Computed values

Compound, Space group, Case, lab value, Method, Remark, Result
cadmium magnesium sulfide (CdMg3S4), "Amm2, #38", -, -, PBEsol, -, atomic volume 24 Å^3/atom
sodium ferrite (NaFeO2), "C2/m, #12", -, "NaFeO2 (β, Pna21): ordered moment = 4.2 μB (for Fe, 290 K)", PBEsol, -, maximum site-projected spin moment 3.578 μB
PbSi3C, "C2/m, #12", -, -, r²SCAN, doubtful: it includes the strain energy of another functional's geometry, ΔEf 0.4 eV atom⁻¹
GeSi2N4, "R3m, #160", at 16 GPa, -, TPSS, -, atomic volume 8 Å^3/atom
2H-SiC, P63mc, started as wurtzite, -, PET-OMat-S (machine-learned potential), -, relative energy E_rel (reference: P3m1 structure) 6.46 meV per atom
W2S3Se, "P3m1, #156", -, -, MS2, -, computed direct band gap 1.467 eV
calcium lead titanium oxide (CaPbTi2O6), "P4mm, #99", +2.4% [110] uniaxial strain, -, PET-OMAD-S (machine-learned potential), -, elastic strain energy 4.014 meV per atom; stress along the uniaxial loading direction (positive for tension) 4.616 GPa
Zn2SSe, I-42m, -, -, MACE-MPA-0+D3(BJ) (machine-learned potential), -, energy relative to the P-4m2 ordering with 33% unlike pairs -1.125 meV per atom
Zr4CN3, "R-3m, #166", "+1.5% (10-10) biaxial strain, out-of-plane dimension fixed", -, PET-OMAD-S (machine-learned potential), -, elastic strain energy 9.018 meV per atom; direction-averaged in-plane stress σip (positive for tension) 7.802 GPa
cadmium zinc oxide (CdZnO2), "P3m1, #156", "+2.4% (0001) biaxial strain, out-of-plane dimension fixed", -, PBE, without LO-TO splitting, highest phonon wavenumber at q = 0 (without LO–TO splitting) 479 1/cm
zirconium germanate (ZrGeO4), "P-4m2, #115", -, -, r²SCAN, doubtful: it includes the strain energy of another functional's geometry, ΔEf -2.5 eV atom⁻¹
Sr4Bi2PN, "Amm2, #38", -, -, PBEsol, -, computed Eg 0.0 eV
lithium actinium mercury germanide (LiAc4HgGe2), "R-3m, #166", -, -, PET-MAD-S 1.6 (machine-learned potential), -, ΔEf -0.5 eV atom⁻¹
orthorhombic Li2NiO2, -, -, "a = 2.779, b = 3.743, c = 9.026 Å (diffraction, on the paper's own axes)", PBEsol, -, cell length a 2.763 Å; b 3.791 Å; lattice constant c 8.742 Å; volumetric mass density 3.793 g/cm³; mean NN distance 1.896 Å
hafnium cobalt platinum silicide (Hf2CoPt3Si4), "P-4m2, #115", -, -, LAK, -, N(E) within ~0.2 eV of EF 0.406 states/eV per atom; spin polarisation in the vicinity of the Fermi level -20.33 %; maximum site-projected spin moment 1.374 μB
Al3P2As, "P3m1, #156", -, -, PBEsol, -, harmonic mean of the directional hole effective masses 0.301 m_0; isotropic shear modulus μ (Hill approximation) 43.26 GPa; Young's modulus (Voigt–Reuss–Hill average) 109.8 GPa; elastic stiffness constant C11 145.3 GPa; elastic stiffness constant C12 50.68 GPa
body-centered cubic ruthenium, -, -, -, PBEsol, -, N(E) within ~0.2 eV of EF 1.897 states/eV per atom; average Fermi velocity 3.772 10⁵ m/s
Ba3HfTi2O9, Cmmm, -1% uniaxial strain along [100], -, PBE, -, elastic strain energy 1.209 meV per atom; stress along the uniaxial loading direction (positive for tension) -2.673 GPa
cadmium tin zinc oxide (Cd2SnZnO4), "Amm2, #38", at 8 GPa, -, PBE+D3(BJ), -, b 6.887 Å; volumetric mass density 7.639 g/cm³; mean NN distance 2.142 Å; shortest O–neighbor distance in the first coordination shell 2.038 Å; relative volume change -7.349 %
ReRu intermetallic, "P3m1, #156", "+3% (0001) biaxial strain, out-of-plane dimension fixed", -, WC, -, N(E) within ~0.2 eV of EF 0.791 states/eV per atom
sodium magnesium arsenide (NaMgAs), "P4/nmm, #129", at 1 GPa, -, TASK, -, computed direct band gap 3.019 eV
CuCo intermetallic, "R-3m, #166", -, -, r²SCAN, doubtful: it includes the strain energy of another functional's geometry, ΔEf 0.1 eV atom⁻¹
BaSrInBiSe6, "F-43m, #216", -, -, MACE-MPA-0 (machine-learned potential), -, atomic volume 32 Å^3/atom
Sn3ReS8, P-6m2, on the lattice of Mo3ReS8, -, PBE+D3(BJ), -, net spin moment 0.0 μ_B/atom
MgMnSeTe, "Pm, #6", -, -, PBEsol, -, ΔEf -0.5 eV atom⁻¹
gallium aluminum arsenide (GaAl5As6), "Cm, #8", -, -, r²SCAN, doubtful, electron band mass 0.33 m_0
potassium manganese oxide (K4Mn2O5), "P21/c, #14", -, -, r²SCAN, -, net spin moment 0.7 μ_B/atom
GaGe2InTe5, P3m1, on the lattice of ScGe2InTe5, -, LAK, -, computed Eg 0.0 eV
tin disulfide (SnS2), -, "two-dimensional (2D) nanosheet, uniaxially strained by +4% along a shortest lattice vector, transverse dimensions unchanged", -, PBE, -, E_vac − E_CBM 5.5 eV
CuGaSeTe, "I212121, #24", -, "CuGaSeTe (I-42d): band gap = 1.5 eV (film, optical transmittance and reflectance)", HSE06, -, computed Eg 1.3 eV
MnNiAgIn, P4mm, -, -, LAK, not the ground state, N(E) within ~0.2 eV of EF 0.462 states/eV per atom; average Fermi velocity 5.392 10⁵ m/s; spin polarisation in the vicinity of the Fermi level -17.79 %; maximum site-projected spin moment 4.081 μB
Ge2SnSiO8, "Pm, #6", +1% (001) biaxial strain, -, PBEsol, -, computed Eg 1.6 eV